DFT results

compound & space group & case & theory & remark & computed direct gap E$_{g}$,dir [eV] & experiment \\
\hline
CI2Se4 & Pna21 & at 6 GPa & r2SCAN+rVV10 & - & 1.380 & - \\
O$_{4}$ScTa & P2$_{1}$ & +1.5% shear deformation between [100] and [010] & DFT-HSE06 & - & 4.698 & - \\
Sb2Te3 & - & sheet & WC & - & 0.744 & - \\
InO$_{3}$Sc & Pmn2$_{1}$ & at the lattice parameters of YScO$_{3}$ & GW (G0W0 from r2SCAN) & - & 3.408 & - \\
BaO$_{9}$Si$_{4}$ & C2 & at the lattice parameters of PbSi$_{4}$O$_{9}$ & HISS & - & 7.415 & - \\
CSe$_{2}$ & R-3c & - & HSE06+D3 & - & 3.395 & - \\
AsK$_{3}$P$_{2}$ & C2/c & - & optPBE-vdW & - & 0.616 & - \\
SnGeSSe & P21/m & +2% biaxial strain in the (001) plane & WC & - & 1.089 & - \\
CH2As4 & P1 & - & GAM & - & 1.279 & - \\
HfSe$_{10}$Sn$_{4}$ & P-3m1 & (0001) plane strained biaxially by +1.5% & HSE06@PBE & - & 1.601 & - \\
Cu2HgGeSe3Te & Cm & +1.2% uniaxial strain along [010] & DFT-HSE06 & doubtful & 0.398 & - \\
lapieite (CuNiS$_{3}$Sb) & - & (001) plane strained biaxially by +1% & DFT (LDA) & - & 0.269 & - \\
GeSe$_{4}$SrZn & Ama2 & - & DFT-r2SCAN & - & 1.957 & - \\
O$_{3}$SrTi & R3m & - & PBEsol+U & doubtful & 2.616 & O3SrTi (perovskite, Pm-3m): smallest direct gap 3.75 eV (ellipsometry) \\
MoS$_{4}$Te$_{2}$W$_{2}$ & Cm & uniaxial strain ε = +1% along [010] & r2SCAN+rVV10 & - & 1.388 & - \\
β-NaFeO2-type GeN$_{2}$Zn & - & - & DFT-r2SCAN & - & 2.271 & band gap 3.2 eV (powder, diffuse reflectance at room temperature) \\
ordered AlP$_{0.2}$As$_{0.8}$ & Imm2 & - & DFT-PBEsol & - & 1.296 & - \\
BrClGe & C2/m & - & TASK & - & 3.738 & - \\
Al$_{4}$As$_{5}$BiIn$_{2}$ & P3m1 & - & B3LYP & - & 0.874 & - \\
C4H6S2 & P21/c & - & PBEsol+D3(BJ) & - & 1.764 & - \\
Ag$_{2}$AlSbTe$_{4}$ & C2 & - & r2SCAN0 & - & 2.100 & - \\
C$_{9}$H$_{6}$FeO$_{8}$ & P-1 & pressure: 0.5 GPa & r2SCAN0 & - & 4.698 & - \\
HgTe$_{6}$Zn$_{5}$ & P3m1 & - & HSE06@PBE & - & 1.216 & - \\
Li$_{2}$O$_{6}$SeSi & R3 & at the lattice parameters of Li$_{2}$SiTeO$_{6}$ & DFT-r2SCAN & - & 3.372 & - \\